Computed values

zirconium dioxide [P4_2/nmc], (1 0 0) face, 9.0 Å thick film; PBE+D2; electron affinity 2.08 eV [experiment: ZrO2 (phase not stated): electron affinity = 2.5 eV]
SrCaPCl [P4/mmm], (1 1 0) face, 12.1 Å thick film; r²SCAN; electron affinity 2.45 eV
RhMnS4 [P2_1/c], (0 1 0) face, 11.0 Å thick film; PBEsol (remark: doubtful); electron affinity 4.70 eV
rutile TiO2 [P42/mnm], (100) surface, 4.6 Å film; PBE; electron affinity 4.65 eV [experiment: TiO2 (rutile, P42/mnm): electron affinity = 4 eV (single crystal, derived from Au barrier height, assuming effective mass 9 m0, Au Schottky barrier)]
CdScInO4 [R3m], (11-20) face, 8.7 Å thick film; LDA; electron affinity 4.49 eV
SnSi3 [P3m1], (11-20) face, hydrogen-terminated film, 6.1 Å thick; PBE; electron affinity 3.15 eV
rock-salt tin monoselenide, (0 0 1) face, 6.0 Å thick film; PBEsol; electron affinity 3.56 eV [experiment: SnSe (orthorhombic (GeS-type, Pnma)): electron affinity = 4.03 eV ((100) face, photoemission plus optical absorption)]
zinc-blende ZnO, (1 1 0) face, 4.9 Å thick film; PBE; electron affinity 4.39 eV [experiment: ZnO (P63mc): electron affinity = 4.17 eV (conduction band minimum relative to vacuum)]